Simulation summary

formula	symmetry	system	theory	result	observed
Na₃TeF	Pm3̄m	-2.4% biaxial strain in the (001) plane	WC	lowest ω_opt(Γ) (< 0 if imaginary) 105.5 cm^-1	-
ScHf2Rh3	P4/mmm	-	LDA	average volume per atom 16.2 Å3/atom	-
HfPtPdAg	I4̄m2	-	r2SCAN	average volume per atom 16.5 Å3/atom	-
Cu2MgSiS4	I-42m	on the lattice of Cu2CdSiS4	PBEsol	calculated energy band gap 1.55 eV	unstrained Cu2MgSiS4 (Pmn21): band gap 3.2 eV (powder, UV/Vis/NIR diffuse reflectance)